Computed values

With DFT (PBE), we obtain for ZnAl6SnN8 (Pm) an atomic volume of 11.4 Å³/atom.
Calculations on NbP (P63/mmc) (started as wurtzite) with DFT (PBEsol) yield a ΔE relative to Pnma of 384.2 meV atom⁻¹.
Calculations on 3C-carborundum with EDIP (force field) yield a total energy with respect to the P63mc structure (form 1) of 0.00 meV atom⁻¹.
With HSE06@PBE, we obtain for ordered CsCd0.5Hg0.5F3 (Fm-3m) a calculated lowest direct bandgap of 3.670 eV.
Calculations on a sheet of BiSbSe3 with WC yield a calculated energy gap of 0.62 eV.
With HSE06@PBE, we obtain for HfZrO4 (P21) (+3% biaxial strain in the (010) plane) a calculated lowest direct bandgap of 6.153 eV.
With PBE+D3(BJ), we obtain for CuInI4 (P-3m1) ((0001) biaxial strain, ε = +2.4%) an out-of-plane strain normal to (0001) of -2.500 %.
With DFT (PBE), we obtain for NaGeNO (Pca2_1) (+4.5% shear deformation between [001] and [010]) an E_strain of 3.459 meV atom⁻¹ and a shear stress component of 1.808 GPa.
Calculations on ordered Sn0.75Ge0.25O (Cm) with DFT (r2SCAN) yield a CBM effective mass of 0.28 m0.
With GW (G₀W₀@PBE), we obtain for ordered In0.5Al0.5N (P3m1) a calculated energy gap of 1.73 eV. In the lab, In0.5Al0.5N (alloy, wurtzite, P63mc) shows an optical gap of 2.56 eV (film, sputtered on sapphire, degenerate n-type 10^20-10^21 cm-3, Burstein-Moss shifted).
With PET-OMat-S (machine-learned potential), we obtain for BeCdHgSe3 (P3m1) a shear modulus (VRH average) of 16.26 GPa, a Hill-averaged Young's modulus of 43.92 GPa, an elastic stiffness c11 of 65.01 GPa, an elastic stiffness c12 of 34.92 GPa, an elastic stiffness c13 of 36.10 GPa and an elastic stiffness c33 of 106.0 GPa.
Calculations on SrY2FeO5 (P4/mbm) with PBE+U yield an E_form of -3.17 eV atom⁻¹.
Calculations on ordered SnS0.75Se1.25 (Cm) (-4.5% biaxial strain parallel to (010), zero out-of-plane strain) with PET-OMAD-S+D3(BJ) (machine-learned potential) yield an E_strain of 35.07 meV atom⁻¹ and an average in-plane stress (tensile positive) of -6.345 GPa.
Calculations on RuNbO4 (Cmmm) (+1.6% uniaxial strain along [100], other dimensions held) with DFT (PBE) yield a magnetic moment per atom of 0.17 μ_B/atom.
Calculations on Al3Ge (P63/mmc) with DFT (PBE) yield a softest optical mode frequency at q = 0 (negative if unstable) of 60.94 cm-1.
With DFT (PBE), we obtain for marcasite iron ditelluride a DOS within ~0.2 eV of E_F of 0.106 states/eV per atom.
Calculations on 1T-hafnium(IV) selenide (P-3m1) ((0001) biaxial strain, ε = -1.5%) with PBE+D3(BJ) (remark: without LO-TO splitting) yield a highest optical phonon frequency at Γ of 228 cm-1.
With r²SCAN+D3(BJ), we obtain for InSb3Te6 (Cm) a minimum distance from Sb to its nearest neighbors of 2.912 Å and a maximum first-shell Sb–neighbour separation r_max of 3.219 Å.
Calculations on Pd2Ni2GeSi3 (Pm) (-2.4% biaxial strain in the (010) plane) with DFT (PBE) yield a DOS within ~0.2 eV of E_F of 0.266 states/eV per atom and an average in-plane stress (tensile positive) of -2.789 GPa.
With DFT (r2SCAN), we obtain for zinc silicon diphosphide (Fdd2) a calculated energy gap of 1.55 eV. Experiment gives ZnSiP2 (chalcopyrite, I-42d) a band gap of 2.05 eV (single crystal, 298 K, approximate value).
With MACE-MPA-0 (machine-learned potential), we obtain for RbOs2S6 (Fd-3m) (remark: without LO-TO splitting) a highest optical phonon frequency at Γ of 373 cm-1.
With PET-OMat-S+D3(BJ) (machine-learned potential), we obtain for MgSnO2 (P4mm) (at 4 GPa) an atomic volume of 14.9 Å³/atom.
With PET-MAD-S 1.6 (machine-learned potential), we obtain for Pb3Zr3In2N2 (P-4m2) an atomic volume of 23.0 Å³/atom.
Calculations on Mg4PCl5 (P-62m) with DFT (PBE) yield a shear modulus (VRH average) of 12.38 GPa, a Hill-averaged Young's modulus of 33.05 GPa, an elastic stiffness c11 of 45.74 GPa, an elastic stiffness c12 of 35.38 GPa and an elastic stiffness c13 of 14.15 GPa.
With DFT (PBE), we obtain for tantalum dioxide fluoride (P4_2/mmc) (under an applied pressure of 3 GPa) (remark: doubtful) a CBM effective mass of 0.56 m0.
With DFT (PBE), we obtain for GaAlNAs (P3m1) (+1.5% uniaxial deformation along [0001], cell otherwise fixed) a ⟨d_NN⟩ of 2.119 Å, a minimum distance from As to its nearest neighbors of 2.358 Å and a maximum first-shell As–neighbour separation r_max of 2.538 Å.
With GFN1-xTB (tight binding), we obtain for beta-trisilicon tetranitride (under an applied pressure of 5 GPa) an atomic volume of 11.1 Å³/atom. In experiments on Si3N4 (P63/m) at ambient pressure, the volume is 10.39 Å³/atom (150 K, diffraction).
With r²SCAN+D3(BJ), we obtain for trigonal Se (P3221) (+2% biaxial strain in the (0001) plane) an E_strain of 0.211 meV atom⁻¹ and an average in-plane stress (tensile positive) of 0.393 GPa.
Calculations on PbSiGe6 (Amm2) (uniaxial [010] strain of -0.8%) with PET-OMat-S (machine-learned potential) yield an atomic volume of 25.5 Å³/atom.
With DFT (r2SCAN), we obtain for WMoIr3Al7 (P312) a DOS within ~0.4 eV of E_F of 0.591 states/eV per atom.
With r²SCAN+D3(BJ)-ATM, we obtain for tungsten(IV) sulfide (P6_3/mmc) ((0001) biaxial strain, ε = -2.4%) (remark: without LO-TO splitting) a highest optical phonon frequency at Γ of 454 cm-1. Experimentally, unstrained WS2 (P63/mmc) has a highest zone-centre phonon of 438.3 cm⁻¹ (powder, 300 K, infrared reflectance).
Calculations on Al5As3Sb2 (Imm2) with SevenNet-0 (machine-learned potential) yield a B_0 of 59 GPa.